First-principles data

According to the study of adsorption in HSE06+D4 (starting from r²SCAN's structures), the tetragonal GeSe4Zn2 (101) surface (No. 121) has an adsorption energy of CO by HSE06+D4 of -0.48 eV.
At the HSE06 with spin-orbit coupling where it matters, at 300 K level, tetragonal Be2N2Sr (No. 140) shows a density-of-states mass of the holes in HSE06 of 6.15 mₑ.
At the r2SCAN meta-GGA level, the (012) surface of Ti3MoB4 (Pm) shows an adsorption energy of whole H2 in r2SCAN of -0.62 eV.
According to r²SCAN+U, triclinic Cr8O48SrTe8Y7 (No. 2) has a formation energy of -2.4 eV/atom.
According to r2SCAN meta-GGA, a neutral missing carbon atom (V_C) in rhombohedral Al4C5Ti2 (No. 166) (C-rich chemical potentials) has a formation energy of -0.1 eV.
At the r2SCAN meta-GGA level, the orthorhombic In2La3 (011) surface (No. 71) shows a work function of 3.0 eV.
According to r²SCAN+rVV10, monoclinic In6Se7 (No. 11) has a bulk modulus of 42 GPa.
According to r2SCAN meta-GGA, tetragonal Ba2MgN2 (No. 139) has a volume of 24 Å³/atom.
According to DD-r²SCANH, Na2LiAlP2 (Ibam) has an excess of the least direct gap over the band gap by DD-r2SCANH of 0.36 eV.
According to r2SCAN meta-GGA, triclinic Bi16O56Ti15W (No. 2) has a density of 7.55 g/cm³, an energy above competing phases of 59 meV/atom and a cohesive energy of 5.46 eV/atom.
At the r2SCAN meta-GGA level, trigonal MgRu3V2 (No. 164) shows a magnetic moment of 0.0 μB/atom.
At the r2SCAN meta-GGA level, orthorhombic Al2BaCu3 (No. 63) shows a shear modulus of 35 GPa and a Young's modulus of 90 GPa.
According to G₀W₀@r²SCAN, wurtzite GaN (P63mc) has a calculated band gap by G0W0 of 3.51 eV. In experiments on it, the band gap is 3.4 eV (wurtzite, optical).
At the r²SCAN+rVV10 level, Ca2PtN2 (Immm) shows a magnetic moment of 0.0 μB/atom.
At the r2SCAN meta-GGA level, triclinic Hf7IrO56P16 (No. 1) shows a formation energy of -2.7 eV/atom.
At the r2SCAN meta-GGA level, the tetragonal Al3TaTi4 (111) surface (No. 140) shows a work function of 4.1 eV.